Calculated properties

[PBE0] 3R-MoTe2 in R3m: theoretical smallest direct gap = 2.132 eV; vs measured: MoTe2 (P63/mmc): smallest direct gap 1.03 eV (room-temperature photoluminescence)
[HSE06 hybrid DFT] rhombohedral Mg5SSeTe3 in No. 160, +0.8% uniaxial strain parallel to [0001]: theoretical smallest direct gap = 2.472 eV
[HSE06 hybrid DFT] tetragonal Al2S2Te in No. 109: theoretical smallest direct gap = 3.710 eV
[HSE06 hybrid DFT] monoclinic CuAuCs4As2 in No. 12, at 8 GPa: theoretical smallest direct gap = 1.395 eV
[HSE06 hybrid DFT] rhombohedral Zn4CdS4Se in No. 160: theoretical smallest direct gap = 1.805 eV
[HSE06 hybrid DFT] Zn2SiO4-III, +1.5% [001]/[010] shear strain: theoretical smallest direct gap = 4.659 eV, energy relative to the unstrained cell = 0.393 meV/atom, shear stress = 0.673 GPa; vs measured: unstrained Zn2SiO4 (willemite, R-3): band gap 5.4 eV
[mBJ] cubic Ag3PS4 in No. 215, (111) biaxial strain, ε_∥ = +1.5%, ε_⊥ = 0: theoretical smallest direct gap = 1.843 eV; vs measured: unstrained Ag3PS4 (Pmn21): band gap 2.43 eV (powder, diffuse reflectance)
[HISS+SOC] trigonal Cd2BaN2 in No. 164: theoretical smallest direct gap = 1.277 eV
[DD-r²SCANH] K2S in P42/mnm: theoretical smallest direct gap = 3.652 eV
[AM05] scheelite-type VYO4, uniaxially strained by +2% along [001], zero transverse strain: theoretical smallest direct gap = 2.817 eV; vs measured: unstrained VYO4 (I41/amd): band gap 3.8 eV
[DSH] orthorhombic AlO in No. 71: theoretical smallest direct gap = 3.723 eV
[r²SCAN0] Ga4AlP5 in Imm2: theoretical smallest direct gap = 3.212 eV
[r2SCAN meta-GGA] monoclinic Cd4Mg2S3Se3 in No. 8: theoretical smallest direct gap = 1.086 eV
[evGW0@PBEsol] chalcopyrite CuGaS2 in I-42d, +1.5% biaxial strain in the (001) plane: theoretical smallest direct gap = 1.803 eV; vs measured: unstrained CuGaS2 (chalcopyrite, I-42d): band gap 2.5 eV (298 K)
[HSE06 hybrid DFT] Ba2SrSb2 in P-3m1: theoretical smallest direct gap = 1.126 eV
[HISS+SOC] orthorhombic Ga4BSb5 in No. 44: theoretical smallest direct gap = 0.775 eV